First-principles data

| formula | space group | system | method | remark | volume per atom [Å³/atom] | expt. |
|---|---|---|---|---|---|---|
| Zr<sub>2</sub>AlSi<sub>2</sub> | Immm, No. 71 | - | DFT-r2SCAN | - | 17.2 | - |
| sulvanite-type Cu3VTe4 | P-43m | - | DFT-r2SCAN | - | 25.7 | - |
| Tl<sub>2</sub>Ga<sub>2</sub>Se<sub>3</sub>Te | R3m, No. 160 | +0.8% (0001) biaxial strain | HSE06+D3(BJ) | - | 27.8 | - |
| AgCd2InS4 | I-42m | -1.5% biaxial strain in the (001) plane | DFT-r2SCAN | - | 24.8 | - |
| RhCu<sub>2</sub>Al | P4mm, No. 99 | - | PET-OMat-S (machine-learned potential) | - | 12.9 | - |
| CuNiSb | F-43m | - | DFT-r2SCAN | - | 16.1 | - |
| Ti3W5 | I-4m2 | - | DFT-r2SCAN | - | 15.9 | - |
| TaAu | Pmmn, No. 59 | - | DFT-r2SCAN | - | 17.6 | - |
| Mg2SiO4 | I-42d | at 3 GPa | r2SCAN+D3(BJ)-ATM | - | 10.5 | Mg2SiO4 (Pnma) at ambient pressure: volume = 10.37 Å³/atom (295 K, diffraction) |
| Ba<sub>2</sub>NiPdO<sub>6</sub> | P3m1, No. 156 | - | PET-OMAD-S (machine-learned potential) | doubtful | 13.8 | - |
| Cs<sub>2</sub>KAlH<sub>6</sub> | Fm-3m, No. 225 | - | DFT-PBEsol | - | 16.6 | - |
| LaAgAu<sub>3</sub> | Imm2, No. 44 | - | DFT-PBEsol | - | 20.9 | - |
| ZnSiN2 | R-3m | at 4 GPa | DFT-PBEsol | - | 8.4 | - |
| Hf3C2N | P-3m1 | - | r2SCAN+D3(BJ)-ATM | - | 12.2 | - |
| In4Sb3As | P3m1 | - | MS0 | - | 33.3 | - |
| SnZrCl<sub>6</sub> | R-3, No. 148 | - | PET-MAD-S 1.6 (machine-learned potential) | - | 28.0 | - |
| HfNbCr<sub>4</sub> | F-43m, No. 216 | - | MACE-MPA-0 (machine-learned potential) | - | 14.6 | - |
| In2Ga2Se3Te | Cm | +1% biaxial strain in the (100) plane | DFT (LDA) | - | 27.6 | - |
| K<sub>2</sub>PbSeTe | P2<sub>1</sub>/m, No. 11 | - | DFT-PBEsol | - | 40.0 | - |
| La<sub>2</sub>PtSi<sub>3</sub> | C2, No. 5 | - | OFR2 | - | 21.4 | - |
| NbRu<sub>2</sub>Cu | Fm-3m, No. 225 | - | DFT-HSE06 | - | 14.0 | - |
| TiReSSe<sub>3</sub> | P3m1, No. 156 | - | HSE06+D3(BJ) | - | 18.9 | - |
| Hg<sub>4</sub>SSe<sub>2</sub>Te | P3m1, No. 156 | - | DFT-r2SCAN | - | 30.1 | - |
| In3AlSbP3 | Pmm2 | - | DFT-HSE06 | - | 26.4 | - |